First-principles data

MACE-MPA-0 (machine-learned potential) gives Y2Ag2Se3S (Cm, #8) (8 GPa) an average volume per atom of 22 Å³/atom. SCAN+rVV10 gives HfZr2S2Se2Te2 (Cm, #8) a formation enthalpy of -1.4 eV/atom. DFT-PBEsol predicts that B5N2P2Sb (R3m, #160) has an average volume per atom of 10 Å³/atom. DFT (LDA) predicts that Pb3Sn2S4Se (R3m, #160) (-0.8% (0001) biaxial strain) has an average volume per atom of 24 Å³/atom. DFT-HSE06 predicts that HfW2C2 (C2/m) has an average volume per atom of 12 Å³/atom. WC gives HfTa5C6 (P-3m1, #164) a D(E) averaged from about 0.4 eV below to about 0.4 eV above EF of 0.298 states/eV per atom. r2SCANh gives OsRuP4 (P2/m, #10) (same cell size and shape as OsRuAs4) a calculated min. direct gap of 1.506 eV. PET-OMat-S (machine-learned potential) gives ZnPd2Si2 (C2/m, #12) an average volume per atom of 16 Å³/atom. RS-DDH predicts that TiPt2S3Se3 (Cm, #8) (-2.25% (001) biaxial strain) has a calculated VBM–CBM gap of 0.7 eV. DFT-PBEsol predicts that KLiO (Cmce, #64) (sheared by +0.75% between the [100] and [010] axes) (remark: doubtful: the cell may not be fully relaxed) has an energy relative to the unstrained structure of 0.013 meV per atom and a shearing stress (τ) of 0.049 GPa. DFT-r2SCAN gives FeNbO4 (F222, #22) a maximum spin magnetic moment on a single atom of 3.946 μ_B. DFT-HSE06 gives BiSbSe3 (P21/m) (remark: without LO-TO splitting) a highest-frequency Γ mode without LO–TO splitting of 210 cm⁻¹. Experiment gives SrTiP2O8 (C2/c) a volume of 12.90 Å³/atom (293 K, diffraction). DFT-r2SCAN gives SrTiP2O8 (C2/m) an average volume per atom of 13 Å³/atom. r2SCAN+rVV10 predicts that Ag5Au (Pmmm, #47) has an average volume per atom of 17 Å³/atom. DFT-r2SCAN predicts that Cd4Zn2Se2Te3S (P1, #1) (-1% (100) biaxial strain) (remark: without LO-TO splitting) has a highest-frequency Γ mode without LO–TO splitting of 286 cm⁻¹. DFT-r2SCAN gives Au2Cu3In (P-62m) a (ρλ)_c of 8.195 10⁻¹⁶ Ω m².